First-principles data

r2SCAN predicts that Pd2ZnSi (palladium zinc silicide) (No. 63) has an energy of formation of -0.5 eV/atom. r2SCAN gives Ta44PdB90 (tantalum palladium boride) (No. 12) an energy of formation of -0.7 eV/atom. LDA predicts that Ni2Si (Pnma) has an energy of formation of -0.6 eV/atom. In experiments on Ni2Si (Pnma), the formation enthalpy is -34.1 kcal/mol (orthorhombic, 298 K). r2SCAN predicts that LaMgSi (lanthanum magnesium silicide) (No. 139) has an energy of formation of -0.6 eV/atom. r2SCAN predicts that Co6Si2B (No. 189) has an energy of formation of -0.2 eV/atom. r2SCAN gives IrWO6 (iridium tungsten oxide) (No. 14) an energy of formation of -1.4 eV/atom. r2SCAN+rVV10 predicts that Pt2Mo-type MoNi2 has an energy of formation of 0.0 eV/atom. r2SCAN gives FePt2Cu (I4/mmm) an energy of formation of -0.3 eV/atom. r2SCAN+rVV10 predicts that BiTaO4 (bismuth tantalum oxide) (No. 60) has an energy of formation of -2.4 eV/atom. r2SCAN predicts that intermetallic Ca4PtGa3 (No. 25) has an energy of formation of -0.7 eV/atom. r2SCAN gives Ca5Si3 (calcium silicide) (No. 140) an energy of formation of -0.6 eV/atom. In experiments on Ca5Si3 (I4/mcm), the formation enthalpy is -442.4 kJ/mol (powder, 298 K, Knudsen effusion mass spectrometry and microbalance). r2SCAN predicts that Y4Pt3Si (yttrium platinum silicide) (No. 25) has an energy of formation of -1.2 eV/atom. r2SCAN predicts that Zr3Mn4Si4 (zirconium manganese silicide) (No. 71) has an energy of formation of -0.7 eV/atom. HSE06 gives RbTmW2O8 (rubidium thulium tungsten oxide) (No. 164) an energy of formation of -2.6 eV/atom. r2SCAN gives AuZn (P63/mmc) an energy of formation of -0.2 eV/atom. As measured, AuZn (Pm-3m) has a formation enthalpy of -46.1 kJ/mol (298 K). PBEsol gives Cr5Si (chromium silicide) (No. 164) an energy of formation of -0.2 eV/atom. r2SCAN gives Bi4Mn3ScO12 (C2) an energy of formation of -1.9 eV/atom. r2SCAN gives intermetallic ScAgZn4 (No. 216) an energy of formation of -0.2 eV/atom. r2SCAN+rVV10 gives HgInPSe (No. 31) an energy of formation of -0.3 eV/atom. r2SCAN predicts that Rb2CdGeTe4 (I-42m) has an energy of formation of -0.7 eV/atom. r2SCAN predicts that intermetallic Y2Ag (No. 139) has an energy of formation of -0.2 eV/atom. r2SCAN predicts that Sm6MoO12 (samarium molybdenum oxide) (No. 148) has an energy of formation of -3.5 eV/atom. r2SCAN predicts that HfOsGe (P-62m) has an energy of formation of -0.6 eV/atom. r2SCAN gives intermetallic CaPtCu4 (No. 187) an energy of formation of -0.3 eV/atom. r2SCAN predicts that intermetallic CaPt3Ga2 (No. 191) has an energy of formation of -0.9 eV/atom. r2SCAN+rVV10 predicts that Na2SrNb2O7 (sodium strontium niobium oxide) (No. 139) has an energy of formation of -2.9 eV/atom. r2SCAN predicts that intermetallic La2Rh2Zn15 (No. 166) has an energy of formation of -0.4 eV/atom. r2SCAN+rVV10 predicts that Mg2HgTe3 (P3m1) has an energy of formation of -0.7 eV/atom. r2SCAN+rVV10 predicts that Y7Cu3Te12 (yttrium copper telluride) (No. 1) has an energy of formation of -1.3 eV/atom. r2SCANh predicts that RbNdS2 (R-3m) has an energy of formation of -2.2 eV/atom. r2SCANh gives Cu16Zn8ZrSi7S32 (No. 8) an energy of formation of -0.8 eV/atom. r2SCANh gives Cu16Cd7NiSn8S32 (No. 42) an energy of formation of -0.6 eV/atom.